## Al2NP (R3m)
PBEsol+D3(BJ) results
remark: doubtful: it includes the strain energy of another functional's geometry
enthalpy of formation: -0.67 eV/atom

## rock-salt LaSb (Fm-3m)
r²SCAN+D4 results
enthalpy of formation: -1.53 eV/atom
experimental value: formation enthalpy -261.1 kJ/mol (300 K, direct-reaction isoperibol calorimetry)

## Cl3CsLi2 (Cmcm)
DFT (PBEsol) results
enthalpy of formation: -1.91 eV/atom

## ordered TiSn0.5Si0.5O4 (I-4m2)
RPBE results
remark: doubtful: it includes the strain energy of another functional's geometry
enthalpy of formation: -2.10 eV/atom